Computed values

1. FeSi5 (space group I4/mcm), -3% biaxial strain in the (001) plane: CHGNet 0.3.0 (machine-learned potential) strain energy Es 11.68 meV/atom, average in-plane normal stress (+ tensile, − compressive) -4.802 GPa
2. orthorhombic inverse perovskite Sr3SiO, +4.5% shear deformation between [010] and [001]: PBEsol0 calculated band-gap energy 1.34 eV [measured: unstrained Sr3SiO (Pnma): band gap 0.84 eV (powder, diffuse reflectance)]
3. Sn2Ni2TaY (space group R3m, no. 160): PBEsol hole effective mass (harmonic mean over directions) 0.692 m₀
4. ordered CoRuGe0.5Si0.5 (space group P4mm, no. 99): PBEsol formation energy from the elements -0.01 eV atom⁻¹
5. CsAg2CdF5 (space group Immm): PET-MAD-S 1.6 (machine-learned potential) softest optical mode frequency at q = 0 (negative if unstable) 22.43 cm-1
6. TiSnCl6 (space group Fm-3m, no. 225): optB86b-vdW calculated minimum direct band gap 1.500 eV
7. Sn6Au3Pd (space group P3m1, no. 156), (0001) biaxial strain, ε = -2.4%: LDA (remark: doubtful: the average over energy may be far from the value at the Fermi level itself, and can even change the other way) DOS near EF (about ±0.2 eV) 0.423 states/eV per atom
8. Pb3Co2 (space group P-3m1, no. 164): EAM (force field) (remark: doubtful: it relaxed to a cell whose proportions differ from the given one's by over 8%) softest optical mode frequency at q = 0 (negative if unstable) 57.99 cm-1
9. ordered Ba0.75Sr0.25Mg (space group P4/mmm, no. 123), +1.5% [001] uniaxial strain: HSE06 calculated band-gap energy 0.00 eV
10. ZrYNO2 (space group I2_12_12_1, no. 24), P = 8 GPa: mBJ calculated band-gap energy 3.24 eV
11. YBaAs (space group I4/mmm, no. 139): r2SCAN DOS near EF (about ±0.2 eV) 1.164 states/eV per atom
12. BiZnK (space group P4/nmm, no. 129): PET-MAD-S 1.6 (machine-learned potential) atomic volume 30.6 Å³/atom
13. ordered Mg0.5Zn0.5ZrP2O8 (space group C2/m, no. 12): r2SCAN CBM effective mass 1.79 m₀
14. Ni2PtIr3 (space group P3m1, no. 156): HSE06 net spin moment 0.46 Bohr magnetons per atom
15. AlCo4Ti5 (space group P4/mmm, no. 123): r2SCAN (remark: doubtful: it relaxed to a cell whose proportions differ from the given one's by over 8%) formation energy from the elements -0.42 eV atom⁻¹
16. NiMo3Zr2 (space group R-3m, no. 166): rVV10 formation energy from the elements -0.14 eV atom⁻¹